O5Rb4Rh (I4, No. 79), substitutional nitrogen impurity at the oxygen site (N(O)) (site 1 of 2), 1 in 15
functional: DFT (r2SCAN)
unit cell dimension a: 8.421 Å
cell length c: 5.605 Å
mean distance between the dopant and the closest atom: 1.663 Å
relative change in mean atomic volume: 0.479 %

Sc2CoNiGa10 (P4/mmm)
functional: MS1
D(E) averaged from about 0.4 eV below to about 0.4 eV above E_F: 0.325 states/eV per atom

molybdenum monophosphide (MoP) (I4_1md, No. 109)
functional: DFT (r2SCAN)
V/N: 14.4 Å³ per atom
lab value: MoP (P-6m2): volume = 14.35 Å³/atom (diffraction)

B4Ti3 (Immm, No. 71)
functional: DFT (r2SCAN)
unit cell dimension a: 3.034 Å
cell length b: 3.262 Å
cell length c: 13.73 Å
ρ: 4.564 g/cm³
mean nearest-neighbour distance: 2.020 Å
closest atom–atom distance: 1.767 Å
lab value: a = 3.259, b = 13.73, c = 3.032 Å (powder X-ray diffraction, on the paper's own axes), density = 4.558 g/cm³ (X-ray density)

Cd2Hg2SiGeSe8 (C2)
functional: DFT-PBEsol
speed of sound (longitudinal, polycrystalline): 3.064 km s⁻¹
transverse acoustic velocity v_T in polycrystalline form: 1.688 km s⁻¹
elastic-constant Debye temperature T_D: 189.8 K

As2Sc3 (010) surface (Pnma, No. 62), 5.8 Å film
functional: DFT-PBEsol
work function: 3.56 eV

wurtzite indium(III) arsenide (P6_3mc, No. 186)
functional: r2SCAN+D3(BJ)
remark: doubtful: it includes the strain energy of another functional's geometry
formation energy from the elements: -0.36 eV/atom
lab value: InAs (F-43m): formation enthalpy = -58.6 kJ/mol (298 K)

Pd3AuTe8 (C2/m), Cu substituting for Au, 1 in 4
functional: hybrid DFT (HSE06)
substitution energy: 0.04 eV